First-principles data

Task: estimate the PBEsol+D3 result for triclinic C5H7N11O6 in P-1 (at 1 GPa).
Answer: calculated band gap 1.7 eV

Q: What does HSEsol give for tetragonal SrCuSeF in P4/nmm?
A: The calculated band gap is 2.5 eV.
Experiment gives SrCuSeF (P4/nmm) an optical gap of 2.8 eV (at an unstated temperature, by optical transmission, on a film).

Q: What does PBEsol+SOC give for CoAl4Ni2Cu in P4mm?
A: The calculated band gap is 0.0 eV.

Task: estimate the PBEsol result for tetragonal CrHf2NbN4 in I-4m2 (on the lattice of CrTi2NbN4).
Answer: calculated band gap 0.0 eV

Task: estimate the HSE06 result for tetragonal TiPt2Al5 in I4/mmm (-2.4% uniaxial strain along [100]).
Answer: calculated band gap 0.0 eV

Q: What does HSE06 give for tetragonal Cs2FeF5 in P4/mmm (on the lattice of Rb2FeF5)?
A: The calculated band gap is 4.7 eV.

Task: estimate the HSE06 result for CsGaTe2 in Ama2.
Answer: calculated band gap 2.3 eV

Task: estimate the PBEsol result for delafossite ScAgO2.
Answer: calculated band gap 2.2 eV
In experiments on ScAgO2 (R-3m), the optical gap is 3.8 eV (powder, diffuse reflectance).

Task: estimate the r²SCAN result for orthorhombic NiCu5Pd3 in Imm2.
Answer: calculated band gap 0.0 eV

Task: estimate the HSE06 result for orthorhombic RbCaClBr2 in Cmcm (on the lattice of KCaClBr2).
Answer: calculated band gap 6.0 eV

Task: estimate the HSE06 result for monoclinic CdPb4Se3Te2 in Cm.
Answer: calculated band gap 1.0 eV

Q: What does r2SCAN+rVV10 give for hexagonal AuRhSe2 in P63/mmc (+2.25% shear strain between [0001] and [11-20])?
A: The calculated band gap is 0.4 eV.

Q: What does rSCAN give for trigonal Hg4Zn4Se7Te in P3m1?
A: The calculated band gap is 0.0 eV.

Task: estimate the r²SCAN result for trigonal ZnGe3C2 in P3m1.
Answer: calculated band gap 0.0 eV

Q: What does HSE06 give for tetragonal Ta8Ge in I4/mmm?
A: The calculated band gap is 0.0 eV.

Task: estimate the HSE06 result for rhombohedral MgCd4SSe4 in R3m.
Answer: calculated band gap 1.8 eV

Q: What does HLE17 give for triclinic IBr3 in P-1?
A: The calculated band gap is 1.6 eV.

Task: estimate the r2SCAN+D3(BJ) result for monoclinic ScTaS4 in P2/m.
Answer: calculated band gap 0.3 eV

Q: What does r2SCAN-L give for tetragonal La2TiZnAs2O2 in P-4m2?
A: The calculated band gap is 0.0 eV.

Q: What does BLYP give for tetragonal Ti3WRu3Co in P4mm?
A: The calculated band gap is 0.0 eV.

Q: What does AM05 give for orthorhombic ZrCoGe in Pnma (+1% biaxial strain in the (001) plane)?
A: The calculated band gap is 0.0 eV.

Q: What does MVS give for Ru2As3Bi in Pm (remark: doubtful: the gap is so narrow that the bands may be crossed or inverted)?
A: The calculated band gap is 0.1 eV.

Task: estimate the HISS result for Rh2Pd3Pt3 in C222.
Answer: calculated band gap 0.0 eV

Q: What does MS1 give for trigonal HfZr2C2 in P3m1?
A: The calculated band gap is 0.0 eV.